Computed values

## ordered Sn0.25Si0.75C (P-43m, no. 215)
PBE+D3 results
mean atomic volume: 12 Å3/atom

## BaPbSn2O6 (P4/mmm, no. 123), -2% uniaxial deformation along [110]
DFT-PBE results
mean atomic volume: 14 Å3/atom

## Pb2NiN2 (I4/mmm, no. 139)
rev-vdW-DF2 results
mean atomic volume: 17 Å3/atom

## VO2 (vanadium dioxide) (P42nm, no. 102)
MACE-MPA-0 (machine-learned potential) results
remark: not the ground state; doubtful
mean atomic volume: 10 Å3/atom
measured: VO2 (P21/c): volume 9.79 Å³/atom (diffraction)

## SrTiO3 (STO) (P4mm, no. 99), (001)-plane biaxial strain: +1.6%
DFT-r2SCAN results
mean atomic volume: 12 Å3/atom
measured: unstrained SrTiO3 (Pm-3m): volume 11.91 Å³/atom (diffraction)

## In3GaAl2P6 (P3m1)
PET-OMat-S+D3(BJ) (machine-learned potential) results
mean atomic volume: 23 Å3/atom

## ZrSe2 (P21/c)
PET-OMat-S+D3(BJ) (machine-learned potential) results
mean atomic volume: 22 Å3/atom

## ZrVSe4 (Pc, no. 7)
DFT-PBEsol results
mean atomic volume: 21 Å3/atom

## Ge2SnSiO8 (Pm, no. 6), (001)-plane biaxial strain: -1%
PET-OMat-S+D3(BJ) (machine-learned potential) results
mean atomic volume: 10 Å3/atom

## PtNi (R-3m, no. 166)
PET-OMat-S (machine-learned potential) results
mean atomic volume: 13 Å3/atom

## Cu2PbTiO4 (I-4m2, no. 119), under 5 GPa
PET-OMat-S (machine-learned potential) results
mean atomic volume: 13 Å3/atom

## ordered W0.5Mo0.5Rh3 (P-6m2, no. 187)
DFT-r2SCAN results
mean atomic volume: 14 Å3/atom

## Hf2TiS3Se3 (P3m1, no. 156)
PET-OMAD-S+D3(BJ) (machine-learned potential) results
mean atomic volume: 20 Å3/atom

## hexagonal close-packed aluminum
EAM (force field) results
mean atomic volume: 17 Å3/atom
measured: Al (Fm-3m): volume 16.41 Å³/atom (diffraction)

## In (indium) (I-43m, no. 217)
MACE-MPA-0 (machine-learned potential) results
mean atomic volume: 28 Å3/atom
measured: In (I4/mmm): volume 26.02 Å³/atom (diffraction)

## MgCdHg2Te4 (Pmm2)
DFT-r2SCAN results
mean atomic volume: 35 Å3/atom

## diamond cubic silicon (Fd-3m, no. 227)
PET-OMat-S (machine-learned potential) results
mean atomic volume: 20 Å3/atom
measured: volume 20.02 Å³/atom (diffraction)

## ordered W0.5Mo0.5S3 (P4/mmm, no. 123), under 4 GPa
PET-OMat-S (machine-learned potential) results
mean atomic volume: 25 Å3/atom

## BaSrTi2O6 (Amm2), -2.4% biaxial strain in the (001) plane
DFT-PBEsol results
mean atomic volume: 12 Å3/atom

## Cs2Ti3MnO9 (C2/m, no. 12)
PBE+U results
mean atomic volume: 16 Å3/atom

## Li6SiWTe8 (P-42m, no. 111), (001)-plane biaxial strain: +1.6%
AM05 results
mean atomic volume: 38 Å3/atom

## MnNi3 (Pm-3m, no. 221), (110)-plane biaxial strain: -0.8%
MACE-MPA-0 (machine-learned potential) results
mean atomic volume: 11 Å3/atom
measured: unstrained MnNi3 (Pm-3m): volume 11.60 Å³/atom (diffraction)

## 15R-zinc sulphide
DFT-PBE results
mean atomic volume: 20 Å3/atom
measured: volume 19.85 Å³/atom (15-layer polytype, diffraction)

## GaAl2N3 (P3m1, no. 156)
DFT-PBEsol results
mean atomic volume: 11 Å3/atom

## SiO2 (silicon dioxide) (R32, no. 155)
PBE+D3 results
mean atomic volume: 16 Å3/atom
measured: SiO2 (P3121): volume 12.58 Å³/atom (diffraction)

## RuCuAl4 (I422, no. 97)
PET-OMat-S (machine-learned potential) results
mean atomic volume: 16 Å3/atom

## wurtzite HgTe (P63mc), +1.2% biaxial strain in the (11-20) plane
Stillinger-Weber (force field) results
mean atomic volume: 34 Å3/atom
measured: unstrained HgTe (F-43m): volume 33.85 Å³/atom (diffraction)

## GeBiSbS4 (I-4m2, no. 119)
MACE-MPA-0 (machine-learned potential) results
mean atomic volume: 24 Å3/atom

## Sr3Nb2HfO9 (P-3m1, no. 164)
DFT-PBEsol results
mean atomic volume: 13 Å3/atom

## YB6 (yttrium hexaboride) (Pm-3m, no. 221)
CHGNet 0.3.0 (machine-learned potential) results
mean atomic volume: 10 Å3/atom

## hexagonal cesium magnesium trichloride (P63/mmc, no. 194), (0001)-plane biaxial strain: +0.5%
PBEsol+D3(BJ) results
mean atomic volume: 26 Å3/atom

## ZrTaNb4N6 (C2/m, no. 12), (100)-plane biaxial strain: -1%
DFT-r2SCAN results
mean atomic volume: 11 Å3/atom